First-principles data

HISS predicts that Cl₆Hf₂Li (P3̄1m) has an average DOS within approximately ±0.2 eV of the Fermi level of 0.538 states/eV per atom.
optB88-vdW predicts that FeMn₄Ni₄Pt (P4mm) (+0.8% biaxial strain in the (001) plane) has an average DOS within approximately ±0.2 eV of the Fermi level of 0.830 states/eV per atom, a degree of spin polarisation around EF of -18.26 % and a max. atomic spin moment ms of 3.396 μB.
MN12-L gives IrRe₃ (Pm3̄m) (-1% biaxial strain in the (001) plane) an average DOS within approximately ±0.2 eV of the Fermi level of 0.691 states/eV per atom and an average Fermi velocity of 5.785 10⁵ m/s.
DFT-PBEsol gives Cr2Mn3Al (P4/mmm) (at 2.5 GPa) an average DOS within approximately ±0.2 eV of the Fermi level of 0.700 states/eV per atom.
HSE12s gives AlGaMg₆Pd₂ (Pmm2) (-1% uniaxial strain along [010]) an average DOS within approximately ±0.2 eV of the Fermi level of 0.319 states/eV per atom and a uniaxial tensile stress (negative in compression) of -0.728 GPa.
DFT-r2SCAN predicts that Mn₃O₄Sr (P4/mmm) (on the lattice of SrCu3O4) has an average DOS within approximately ±0.2 eV of the Fermi level of 0.309 states/eV per atom and a max. atomic spin moment ms of 3.687 μB.
DFT-r2SCAN gives Ta3W2Mo3 (Pmmm) (+2% biaxial strain in the (001) plane, other dimensions held) an average DOS within approximately ±0.2 eV of the Fermi level of 0.521 states/eV per atom, a strain energy per atom of 23.76 meV/atom and an average of the two in-plane principal stresses (tension taken as positive) of 11.18 GPa.
SOGGA gives AgCu₂Ni (P2/m) (+1% biaxial strain in the (100) plane) an average DOS within approximately ±0.2 eV of the Fermi level of 0.511 states/eV per atom, an average Fermi velocity of 5.085 10⁵ m/s, a strain energy per atom of 2.099 meV/atom and an average of the two in-plane principal stresses (tension taken as positive) of 2.939 GPa.
DFT-PBEsol predicts that LaNiAl (C2/m) (+2.25% shear strain between [010] and [100]) has an average DOS within approximately ±0.2 eV of the Fermi level of 0.494 states/eV per atom, a strain energy per atom of 1.762 meV/atom and a shear stress σs of 1.245 GPa.
TM gives blue gold (AuIn₂) (+3% biaxial strain in the (110) plane, other dimensions held) an average DOS within approximately ±0.2 eV of the Fermi level of 0.361 states/eV per atom, an average Fermi velocity of 11.39 10⁵ m/s and an average of the two in-plane principal stresses (tension taken as positive) of 4.117 GPa.
r2SCAN+SOC predicts that B2 AlFe has an average DOS within approximately ±0.2 eV of the Fermi level of 1.057 states/eV per atom, a max. atomic spin moment ms of 0.869 μB and a maximum absolute local orbital moment of 0.045 μB. As measured, it has an ordered moment of 0 μB (for Fe).
DFT-r2SCAN gives In₃Nb₅ (Cmmm) (on the lattice of Hf5In3) an average DOS within approximately ±0.2 eV of the Fermi level of 0.832 states/eV per atom.
DFT-PBEsol predicts that Ca₂CuO₃ (Immm) has an average DOS within approximately ±0.2 eV of the Fermi level of 0.116 states/eV per atom.
HISS predicts that Ge₄Pd₂Pt (R3̄m) has an average DOS within approximately ±0.2 eV of the Fermi level of 0.275 states/eV per atom.
PBEsol+SOC predicts that GeOPb₃ (Pm3̄m) (remark: doubtful) has an average DOS within approximately ±0.2 eV of the Fermi level of 0.264 states/eV per atom.
DFT-PBEsol predicts that AuCuPd₂Zn (Cmcm) has an average DOS within approximately ±0.2 eV of the Fermi level of 0.295 states/eV per atom, a G_Hill of 48.35 GPa, an E_VRH of 132.8 GPa, a νH of 0.373, a longitudinal sound speed in the polycrystalline material of 4.348 km s⁻¹ and a transverse wave speed cT in a polycrystalline solid of 1.955 km s⁻¹.
DFT-PBEsol predicts that CIn₂Mo₂ (P6₃/mmc) (+1% biaxial strain in the (0001) plane) has an average DOS within approximately ±0.2 eV of the Fermi level of 0.524 states/eV per atom, a strain energy per atom of 2.708 meV/atom and an average of the two in-plane principal stresses (tension taken as positive) of 2.748 GPa.
DFT-PBEsol gives Nb₈Ru (I4/mmm) (+1% uniaxial strain along [100]) an average DOS within approximately ±0.2 eV of the Fermi level of 0.941 states/eV per atom, a strain energy per atom of 1.065 meV/atom and a uniaxial tensile stress (negative in compression) of 2.006 GPa.
DFT-HSE06 gives Ti2V2C3N (R-3m) an average DOS within approximately ±0.2 eV of the Fermi level of 0.315 states/eV per atom.
DFT-PBEsol predicts that CGaTi₂ (R3m) (-1% uniaxial strain along [1-100]) has an average DOS within approximately ±0.2 eV of the Fermi level of 0.326 states/eV per atom, an average Fermi velocity of 4.332 10⁵ m/s, a strain energy per atom of 1.257 meV/atom and a uniaxial tensile stress (negative in compression) of -2.999 GPa.
r2SCAN+rVV10 gives ReRu₂Y₂ (Immm) an average DOS within approximately ±0.2 eV of the Fermi level of 0.578 states/eV per atom.
DFT-r2SCAN gives TaTi (P4/nmm) (+3% biaxial strain in the (100) plane, other dimensions held) an average DOS within approximately ±0.2 eV of the Fermi level of 1.828 states/eV per atom, an average Fermi velocity of 3.094 10⁵ m/s, a strain energy per atom of 26.95 meV/atom and an average of the two in-plane principal stresses (tension taken as positive) of 8.045 GPa.
r2SCAN+rVV10 predicts that Au₂CaMgSi₂ (P3̄m1) has an average DOS within approximately ±0.2 eV of the Fermi level of 0.315 states/eV per atom.
DFT (LDA) gives Al₅AuMoNb (Pmm2) an average DOS within approximately ±0.2 eV of the Fermi level of 0.336 states/eV per atom.
optB86b-vdW gives Ge₃Pb₄Sn (Cmm2) (+3% biaxial strain in the (100) plane, other dimensions held) an average DOS within approximately ±0.2 eV of the Fermi level of 0.323 states/eV per atom.
DFT (LDA) predicts that NbRu₂Zn (Fm3̄m) has an average DOS within approximately ±0.2 eV of the Fermi level of 0.896 states/eV per atom and an average Fermi velocity of 3.495 10⁵ m/s.
DFT-r2SCAN predicts that AlPd₇ (I4/mmm) (on the lattice of Ag7Al) has an average DOS within approximately ±0.2 eV of the Fermi level of 1.218 states/eV per atom.
DFT (LDA) predicts that MoRuIrO6 (P3m1) (-1.2% biaxial strain in the (0001) plane) has an average DOS within approximately ±0.2 eV of the Fermi level of 0.404 states/eV per atom, a degree of spin polarisation around EF of -27.00 % and a max. atomic spin moment ms of 1.462 μB.
rVV10 gives BaOPdS₂ (Cmcm) an average DOS within approximately ±0.2 eV of the Fermi level of 0.487 states/eV per atom.
DFT-HSE06 predicts that O₂SeY₄ (R3̄m) (+0.5% biaxial strain in the (11-20) plane) has an average DOS within approximately ±0.2 eV of the Fermi level of 0.317 states/eV per atom, a strain energy per atom of 0.562 meV/atom and an average of the two in-plane principal stresses (tension taken as positive) of 0.910 GPa.
optB88-vdW predicts that AgBr₆Pt (C2/m) has an average DOS within approximately ±0.2 eV of the Fermi level of 0.529 states/eV per atom.
MS-B86bl predicts that HgSSn (Cmcm) (at 1.5 GPa) has an average DOS within approximately ±0.2 eV of the Fermi level of 0.098 states/eV per atom.